Calculations on a LaSc2Al3(110) slab (P4/mmm, #123) (12.2 Å thin film) with HSE12s+SOC yield a calculated energy gap of 0.0 eV.
Calculations on a monoclinic RuP4(010) slab (4.7 Å thin film) with GW (G0W0@r²SCAN) yield a calculated energy gap of 0.9 eV. Measurements on bulk RuP4 (r, CdP4 type, P21/c) find a band gap of 0.38 eV (powder, 300 to 500 K, thermal gap, twice the resistivity activation energy, resistivity vs temperature).
Calculations on Nb4Co5Ni3 (Pm, #6) with PET-OMat-S (machine-learned potential) yield an isotropic aggregate VS of 3.057 km s⁻¹ and a θD from elastic constants of 434.9 K.
Calculations on the neutral point defect Ta_{Ti} in ZrTiTa2N4 (Pmm2, #25) (calculated in a cell of 32 atoms) with r²SCAN+SOC yield an electronic DOS in a window of about ±0.4 eV centered on the Fermi energy of 0.339 states/eV per atom.
Calculations on an Ag2CdGeSe3Te(010) slab (Cm, #8) (4.2 Å thin film) with DFT-HSE06 yield a valence band maximum below the vacuum level of 6.2 eV.
Calculations on Au4Ag5In (C2/m, #12) with DFT-r2SCAN yield a volume per atom of 18 Å³/atom.
Calculations on the point defect Ba_{Y} in LaYP2 (P4/mmm, #123) (1/8 substitution) with DFT-PBEsol yield a lattice parameter along the a axis of 4.141 Å, a c of 5.841 Å, an average bond length at the dopant site (6 nearest neighbors) of 3.092 Å and a volume change per atom of 2.538 %.
With DFT-r2SCAN, we obtain for the point defect Re_{In} in thortveitite-type In2Ge2O7 (1/6 substitution) (remark: doubtful: the moment doesn't fit the electron count, so bands are partly filled on this k-mesh) a calculated largest gap near EF of 2.158 eV and a calculated occupied-unoccupied gap of 0.000 eV. In experiments on undoped In2Ge2O7 (C2/m), the band gap is 4.43 eV.
Calculations on the (110) surface of Mg2NiAg (P4/mmm) (15.2 Å film) with DFT-HSE06 yield an electron work function of 3.9 eV.
With DFT (LDA), we obtain for a NaCd2InS4(100) slab (I-42m, #121) (6.0 Å thin film) an electron affinity (EA) of 4.1 eV.
Calculations on Ca4Ga8Sn3Ge (I4/mmm, #139) with OFR2 (remark: doubtful: it includes the strain energy of another functional's geometry) yield an E_f of -0.3 eV atom⁻¹.
Calculations on the point defect Au_{Si} in ZrNi2Si2 (I4/mmm, #139) (1/10 substitution) with r²SCAN-L yield an electronic DOS in a window of about ±0.4 eV centered on the Fermi energy of 0.651 states/eV per atom.
With DFT-HSE06, we obtain for MgLaCu (P-62m) an electronic DOS in a window of about ±0.2 eV centered on the Fermi energy of 0.755 states/eV per atom.
With DFT-r2SCAN, we obtain for the neutral point defect V_{Rh} in Rh3Pt (P63/mmc, #194) (calculated in a cell of 24 atoms) an electronic DOS in a window of about ±0.4 eV centered on the Fermi energy of 1.700 states/eV per atom.
Calculations on an InAl3AsSb3(010) slab (Cm, #8) (10.8 Å thin film) with DFT-PBEsol yield an E_surf of 0.5 J/m^2.
Calculations on a neutral Pt vacancy (next to 3 Au, 6 Cu and 3 Pt) in Pt3Au2Cu4 (C2/m) (36-atom cell) with DFT-PBEsol yield an electronic DOS in a window of about ±0.4 eV centered on the Fermi energy of 0.484 states/eV per atom.
Calculations on a Pb2SeTe(100) slab (Pmn21, #31) (6.8 Å thin film) with DFT-r2SCAN yield a calculated energy gap of 0.8 eV. In the lab, bulk PbSe0.5Te0.5 (alloy, Fm-3m) shows a band gap of 0.3 eV (300 K, optical gap).
With r²SCAN+SOC, we obtain for the point defect Al_{In} (site 2 of 2) in ScIn2Ga2N5 (Cm, #8) (1/6 substitution) a calculated largest gap near EF of 1.749 eV and a calculated occupied-unoccupied gap of 1.749 eV.
Calculations on Sr2CuNi3P4 (P-4m2) with DFT-r2SCAN yield a lattice parameter along the a axis of 4.084 Å and a c of 9.430 Å.
With DFT-r2SCAN, we obtain for the point defect Zr_{Hf} (9-fold site) in Hf3CuGa3 (C2/m, #12) (1/18 substitution) an energy of substitution of -0.2 eV.
Calculations on FeCo3Ni8 (P-31m) with DFT-PBEsol yield an electronic DOS in a window of about ±0.4 eV centered on the Fermi energy of 1.122 states/eV per atom, a spin polarisation of the electronic states near the Fermi level of -62.35 % and a highest spin magnetic moment among all atomic sites of 2.732 Bohr magnetons.
Calculations on a MoIr5Al4(101) slab (P4/mmm, #123) (11.4 Å thin film) with r²SCAN+D3(BJ)+SOC yield an electron work function of 4.0 eV.
Calculations on Ge substituting for Sn in ZnSnO3 (R32) (7.14% Ge) with WC yield a calculated largest gap near EF of 1.324 eV and a calculated occupied-unoccupied gap of 1.324 eV. Measurements on ZnSnO3 (phase not stated) find a band gap of 3.5 eV (1e+20 carriers per cm³).
Calculations on a (100) slab of InSnBi (ca. 9 Å thick, outermost indium exchanged for thallium) with DFT-r2SCAN yield an electron work function of 4.0 eV.
With DFT-r2SCAN, we obtain for TmCo2Ge2 (I4/mmm) an electronic DOS in a window of about ±0.2 eV centered on the Fermi energy of 0.976 states/eV per atom, a spin polarisation of the electronic states near the Fermi level of -53.99 % and a highest spin magnetic moment among all atomic sites of 1.588 Bohr magnetons.
With DFT-HSE06, we obtain for Te substituting for As in MgSnPAs (I212121) (1 in 8) a calculated largest gap near EF of 1.382 eV and a calculated occupied-unoccupied gap of 0.000 eV.
Calculations on Sr2MgGa3Sn4 (C222, #21) with vdW-DF-cx yield an electronic DOS in a window of about ±0.4 eV centered on the Fermi energy of 0.360 states/eV per atom.
With PBE0, we obtain for the point defect Pd_{In} in delafossite AgInO2 (1/7 substitution) a total spin magnetic moment of the cell of 1 Bohr magnetons and a highest spin magnetic moment among all atomic sites of 0.718 Bohr magnetons.
With DFT-r2SCAN, we obtain for a neutral Hf interstitial in Hf4ZrS9Se (P3m1) (60-atom cell) (remark: doubtful) a total spin magnetic moment of the cell of 0.001 Bohr magnetons.
Calculations on MnRh3Pt (P21/m, #11) with DFT-PBEsol (remark: not the ground state) yield a speed of sound (longitudinal, polycrystalline) of 5.529 km s⁻¹, an isotropic aggregate VS of 3.112 km s⁻¹ and a θD from elastic constants of 432.4 K.
With HISS, we obtain for a substitutional vanadium impurity at the molybdenum site in orthorhombic MoO3 (12.5% V substitution) a calculated occupied-unoccupied gap of 0.663 eV.
With BEEF-vdW, we obtain for the neutral point defect Si_{Nb} in NbSi4C5 (R3m, #160) (calculated in a cell of 40 atoms) an electronic DOS in a window of about ±0.4 eV centered on the Fermi energy of 0.162 states/eV per atom.